Computed values

Zr$_4$O$_6$(OH)$_4$·H$_2$O (space group Cc) | r²SCAN | computed bandgap energy 4.2 eV
ZnIn2GeP4 (space group I-42m) | r2SCAN+rVV10 | computed bandgap energy 1.3 eV
MgHf3Zn2Al18 (space group Pmmm) | r²SCAN | computed bandgap energy 0.0 eV
iron oxide (FeO) (space group C2/c) | HSE06 | computed bandgap energy 2.1 eV
Zr$_6$CN$_5$ (space group C2/m) | r²SCAN | computed bandgap energy 0.0 eV
Mo$_3$NTe$_3$ (space group R$\bar{3}$) | r²SCAN | computed bandgap energy 0.0 eV
gadolinium tin tantalum oxide (GdSn$_{22}$TaO$_{48}$) (space group Cmm2) | r2SCANh | computed bandgap energy 3.0 eV
thallium lanthanum oxide (TlLaO$_2$) (space group R$\bar{3}$m) | HSE06 | computed bandgap energy 2.8 eV
MoW$_{13}$Ta$_{14}$O$_{76}$Te (space group R3) | HSE06 | computed bandgap energy 2.4 eV
SnGeO$_4$ (space group P2$_1$/c) | HSE06 | computed bandgap energy 3.0 eV
Cu3PSe4 (space group P-43m) | HSE06 | computed bandgap energy 0.0 eV; vs measured: Cu3PSe4 (Pmn21): band gap = 1.35 eV (optical band gap)
HgC$_{12}$F$_{23}$ (space group P$\bar{1}$) | rev-vdW-DF2 | computed bandgap energy 3.6 eV
Al$_2$AsP (space group I$\bar{4}$2d) | HSE06+D3 | computed bandgap energy 2.1 eV
Al$_2$InZnAsSe$_4$ (space group P1) | HSE06 | computed bandgap energy 2.6 eV
tungsten molybdenum oxide (WMoO$_6$) (space group P2$_1$/c) | HSE06 | computed bandgap energy 2.3 eV
GaInNa$_2$Ge$_4$N$_8$ (space group Pc) | HSE06 | computed bandgap energy 3.0 eV
Sc3ZrAs4 (space group Pm-3m) | r²SCAN | computed bandgap energy 0.0 eV
MgGa2SiN4 (space group Pmn21) | HSE06 | computed bandgap energy 4.5 eV
Ag2ZnSiO4 (space group Pc) | HSE06 | computed bandgap energy 2.2 eV
beryllium aluminum chromium oxide (BeAlCrO$_4$) (space group P4$_1$22) | HSE06 | computed bandgap energy 5.7 eV
sodium selenide (Na$_2$Se$_2$) (space group P6$_3$/mmc) | r2SCAN+rVV10 | computed bandgap energy 0.8 eV
calcium lead zirconium oxide (Ca$_2$PbZrO$_6$) (space group P2$_1$/c) | HSE06 | computed bandgap energy 2.6 eV
W$_3$B$_2$S$_9$ (space group P$\bar{6}$2m) | HSE06+D3 | computed bandgap energy 1.1 eV
Ti3O (space group P6/mmm) | r²SCAN | computed bandgap energy 0.0 eV
BaB$_8$C$_2$N$_6$ (space group Pnnm) | HSE06 | computed bandgap energy 2.4 eV
Pb$_2$Na$_4$Si$_3$O$_{12}$ (space group R$\bar{3}$c) | HSE06 | computed bandgap energy 3.3 eV
Ac2SeS (space group R-3m) | r²SCAN | computed bandgap energy 0.0 eV
CaNi$_5$ intermetallic (space group Cmcm) | r²SCAN | computed bandgap energy 0.0 eV
LaBaAsO (space group P2$_1$/c) | HSE06+D3 | computed bandgap energy 1.7 eV
BaSrTi2O6 (space group C2/c) | HSE06 | computed bandgap energy 5.9 eV; vs measured: Ba0.5Sr0.5TiO3 (alloy, Pm-3m): optical gap = 3.96 eV (film)
Bi$_3$O$_7$As (space group R3m) | DD-r2SCANH with spin-orbit coupling | computed bandgap energy 3.7 eV
PtGe$_{11}$O$_{24}$ (space group C2/c) | r2SCANh | computed bandgap energy 3.4 eV